{"formula": "Re", "sg": "P63/mmc", "case": "Ni on Re's site at the I2 stacking fault on (0001)", "xc": "RPBE on r²SCAN geometries", "remark": "not checked against measurements", "segregation energy at the site closest to the fault plane (negative = bound) [eV]": 0.148, "E_seg at the most stable site near the fault, negative for binding [eV]": 0.017}
{"formula": "free pair of neutral iron and rhodium atoms", "case": "lowest electronic state found, spin-unrestricted", "xc": "scalar-relativistic LDA", "remark": "unlike r2SCAN's", "net number of unpaired spins at a separation of 0.9 Å": 1, "net number of unpaired spins at a separation of 1.4 Å": 1}
{"formula": "the reaction cyclo[C(CO)CHCHCHCH]* → cyclo[C(C)CHCHCHCH]* + O* on Rh(211)", "xc": "harmonic transition-state theory on RPBE//rev-vdW-DF2", "log10(k_f/s⁻¹) at 200 °C": 0.4, "log10(k_f/s⁻¹) at 300 °C": 2.6, "log10(k_f/s⁻¹) at 400 °C": 4.1, "log10(k_rev/s⁻¹) at 300 °C, per site at unit coverages": 1.5, "base-10 logarithm of the reactive sticking coefficient at 300 °C": -0.1}
{"formula": "a-Al2O3 slab with 7.2 surface OH per nm²", "case": "reaction O-H* + Hf(OtBu)4 → O-Hf(OtBu)3* + tBuOH (Hf(OtBu)4 = tetrakis(tert-butoxo)hafnium), 2.22 nm² cell, gas at 10 Pa", "xc": "transition-state theory on ωB97M-V//r²SCAN+rVV10", "remark": "r2SCAN+rVV10 missed its lab check on sticking probabilities; an approximate top, which may be no true saddle; includes a surface proton's move; one patch of a glass that a learned potential made; other bonds change too; the slab has a lower form", "log10(net TOF / s⁻¹) at 150 °C, without competing reactions": 4.1, "log10(net TOF / s⁻¹) at 250 °C, without competing reactions": 4.0, "log10(net TOF / s⁻¹) at 350 °C, without competing reactions": 4.0, "log10(net TOF / s⁻¹) at 450 °C, without competing reactions": 4.0}
{"formula": "W at the Σ5 (210)[001] symmetric tilt grain boundary in fcc Cu", "case": "substituting for Cu, 7.0 solute atoms per nm²", "xc": "LAK + Landauer transport", "remark": "the same calculation in r2SCAN missed its lab check on pure metals' clean boundaries; may not be converged", "additional specific resistance due to the solute [fΩ m²]": 0.99, "resistance-area product [fΩ m²]": 1.14, "mean electron reflectivity [%]": 56.7, "specific Landauer conductance (per unit area) [×10¹⁵ S/m²]": 0.4997}
{"formula": "Hf0.5Zr0.5O2 (polar orthorhombic Pca2₁) doped with La on 6.25% of the cation sublattice and charge-balanced by vacancies on 1.56% of O sites", "case": "(001) film at +1% biaxial strain, one quasi-random Hf15Zr15La2O63 cell, uniform polarization reversal through the tetragonal structure", "xc": "DFT-LDA", "remark": "not checked against measurements; the tetragonal structure is no minimum here, so the path may pass by others", "ferroelectric switching barrier [meV per formula unit]": 56.0, "energy difference between the reversed and initial states at fixed dopant positions [meV per formula unit]": 36.3, "ferroelectric polarization P_s along c, half of the total reversal 2P_s [μC cm⁻²]": 46.5}
{"formula": "3C-GaP", "case": "Vac_Ga defect, charge -2, spin 1/2, about C3v symmetry, nucleus: Ga with 4 P at 2.33 to 2.40 Å, 5.8 Å from the atom with the most spin, mean of 3 alike", "xc": "PBEsol on HSE06 geometries", "remark": "the isotropic part lacks core polarization", "⁶⁹Ga isotropic hyperfine coupling [MHz]": 27.6, "dipolar hyperfine coupling T(⁶⁹Ga) (A∥ = A_iso + 2T) [MHz]": 4.16}
{"formula": "clean Ru(0001)", "case": "N atom (bonded to 3 C, and to Ru of the surface) of intact adsorbed NEt3, coverage 0.99 per nm²", "xc": "r²SCAN ΔSCF on r²SCAN+rVV10 geometries", "remark": "its lab check passed, but had no case like this", "N 1s XPS peak position on a Fermi-referenced binding-energy scale calibrated with one measured line [eV]": 399.89}
{"formula": "L12 Ag3In", "xc": "r2SCAN meta-GGA", "a-axis length [Å]": 4.188, "experimental value": "a = 4.144 Å (diffraction)"}
{"formula": "a Wulff-shaped particle of brookite (Pbca) TiO2", "case": "bare, from bulk and surface energies alone", "xc": "one-shot HSE06 on r²SCAN+rVV10 orbitals and geometries", "remark": "the same calculation in r2SCAN+rVV10 missed its lab check; probably wrong, as the bulk phases come out in the wrong order", "equivalent sphere diameter above which it is more stable than the rutile (P42/mnm) phase (at that phase's density) [nm]": 3.7}
{"formula": "the gas-phase dissociation InBrI⁻ → InI + Br⁻", "xc": "ωB97M-V//ωB97X-D3(BJ)", "remark": "not checked against measurements", "fragmentation energy at 0 K [eV]": 1.56}
{"formula": "(Zn, Si)-codoped w-AlN with Zn on 4.17% and Si on 4.17% of cation sites", "case": "stress-free, one quasi-random Al44Zn2Si2N48 cell", "xc": "DFT-LDA", "static dielectric constant in the c-plane, strain-clamped": 8.21, "static dielectric tensor component ε_33 at fixed strain": 9.67}
{"formula": "in-plane O divacancy in free-standing monolayer SnO", "xc": "rev-vdW-DF2", "remark": "such values missed their lab check", "double acceptor level (-/2-) above E_v [eV]": 2.85, "double acceptor level (-/2-) below E_c [eV]": 0.20, "ε(-1/-2) vs. vacuum [eV]": -2.73}
{"formula": "gaseous Ni(NH2)2", "case": "name: diamidonickel", "xc": "ωB97X-D3(BJ)", "central atom–ligand distance d(Ni–N) [Å]": 1.792, "N–Ni–N angle [deg]": 180}
{"formula": "methylated amorphous SiO2 (a model of SiOCH), with 2.8 Si-CH3 and 1.4 OH per nm²", "case": "reaction O-H* + Ru(dmbd)(CO)3 → O-Ru(CO)3(dmbd·H)* (Ru(dmbd)(CO)3 = tricarbonyl(2,3-dimethylbutadiene)ruthenium) at a full inhibitor layer of acetic acid (bound by AcOH + OH* → C2H3O2* + H2O; 0.7 per nm²), 1.45 nm² cell, gas at 10 Pa", "xc": "transition-state theory on r²SCAN+rVV10", "remark": "not checked against measurements; an unconfirmed saddle; one patch of a glass that a learned potential made; the product can fall back, so it assumes a further step that takes 1 s; the slab may have a lower form; with estimated vibrations", "log10(net TOF / s⁻¹) at 150 °C, without competing reactions": -33.9, "log10(net TOF / s⁻¹) at 250 °C, without competing reactions": -30.3, "log10(net TOF / s⁻¹) at 350 °C, without competing reactions": -27.9}
{"formula": "4H-SiC", "sg": "P63mc", "case": "interstitial H, 4H polytype, charge +1, Cs symmetry, local vibrational mode: the highest of 3, mainly a stretch of C-H", "xc": "r2SCAN meta-GGA", "KE(defect H)/KE(mode)": 0.92, "squared amplitude of the normalized mass-weighted eigenvector on a C atom 1.11 Å from the defect H": 0.08, "vibration angle of the defect's H atom with respect to the c-axis [deg]": 85}
{"formula": "β-Si3N4(0001) with 6.0 OH and 6.0 NH per nm²", "case": "inhibitor layer of (dimethylamino)trimethylsilane (bound by SiMe3(NMe2) + H* → SiC3H9* + C2H7N), 1.50 nm² cell", "xc": "r²SCAN+rVV10", "remark": "this method missed its lab check on layers' densities and losses; the slab has a lower form", "saturation coverage, until sites run out or further molecules gain over 0.5 eV less than the first [molecules per nm²]": 2.0}
{"formula": "V_O–2F complex near the a-Al2O3/bixbyite In2O3(001) interface", "case": "1.9 Å into the amorphous Al2O3 from interface 1", "xc": "HISS", "remark": "one site in one model; includes a wider rearrangement of the stack; a lower structure may be missing; not checked against measurements", "binding energy (positive if bound) relative to 2 free F atoms (Fermi level at the VBM of bixbyite In2O3) [eV]": 2.00, "binding energy (positive if bound) relative to 2 free F atoms (Fermi level at mid-gap of bixbyite In2O3) [eV]": 5.55, "binding energy (positive if bound) relative to 2 free F atoms (Fermi level at the CBM of bixbyite In2O3) [eV]": 9.10}
{"formula": "SiHCl3_ads on molybdenum (110)", "xc": "rev-vdW-DF2", "remark": "some starts fell apart, so it may be short-lived", "minimum adsorbate–surface Cl–Mo distance [Å]": 2.75, "longest chlorine-silicon bond length in the adsorbate [Å]": 2.07, "Si-H bond length of the adsorbed species [Å]": 1.48}
{"formula": "amorphous InGaZnO4 of low density (4.75 g/cm³)", "case": "O atom (bonded to 2 In and 1 Zn; 2.90 Å from the defect) at interstitial H (charge +1; as a hydroxyl; nearest metals In at 2.7 Å, In at 2.8 Å, Zn at 2.9 Å, In at 3.2 Å and In at 3.6 Å)", "xc": "LAK on r²SCAN geometries", "remark": "such values missed their lab check; a learned potential made the glass; includes a lasting rearrangement of the glass", "¹⁷O QCC (C_Q) [MHz]": 5.11}
{"formula": "amorphous In-Ga-Zn oxide (In:Ga:Zn = 4:2:3)", "case": "O atom (bonded to 1 In and 2 Zn; 3.31 Å from the defect) at an O vacancy holding one H (charge -1; as H on metal; the missing O was bonded to 2 In and 2 Zn; nearest metals Zn at 1.8 Å, Zn at 1.9 Å, In at 2.1 Å, In at 2.5 Å and Zn at 3.6 Å)", "xc": "r2SCAN meta-GGA", "remark": "such values missed their lab check; a learned potential made the glass; it may ionize in a larger cell; metals trap two of the electrons, and in HSE06 such forms are almost never as stable as charge +1", "¹⁷O QCC (C_Q) [MHz]": 5.46, "electric field gradient asymmetry parameter": 0.20}
{"formula": "amorphous Ga-Zn mixed oxide with a molar Ga-to-Zn ratio of 1:1", "case": "O atom (bonded to 3 Ga; 2.42 Å from the defect) at an O vacancy holding two H (charge +2; as one H on metal and a hydroxyl; the missing O was bonded to 2 Ga and 2 Zn; nearest metals Ga at 1.8 Å, Zn at 2.6 Å, Zn at 2.9 Å, Ga at 3.0 Å and Zn at 3.1 Å)", "xc": "HSE06 on r²SCAN geometries", "remark": "such values missed their lab check; a learned potential made the glass", "¹⁷O QCC (C_Q) [MHz]": 5.30}
{"formula": "an isolated pair of neutral Sr atoms", "case": "lowest electronic state found, head-on collision, by centre-of-mass energy", "xc": "scalar-relativistic CCSD(T)", "remark": "not checked against measurements", "minimum internuclear distance at a collision energy of 1 eV [Å]": 3.286, "minimum internuclear distance at a collision energy of 3 eV [Å]": 2.641, "minimum internuclear distance at a collision energy of 10 eV [Å]": 1.974, "minimum internuclear distance at a collision energy of 30 eV [Å]": 1.578, "minimum internuclear distance at a collision energy of 100 eV [Å]": 1.208, "minimum internuclear distance at a collision energy of 300 eV [Å]": 0.908}
{"formula": "gas-phase reaction Be(OEt)2 → BeH(OEt) + MeCHO", "xc": "ωB97M(2)//PBE0-D3(BJ)", "remark": "not checked against measurements; the saddle lies below the separated products", "enthalpy of activation at 298 K (one step) [kJ mol⁻¹]": 182.4}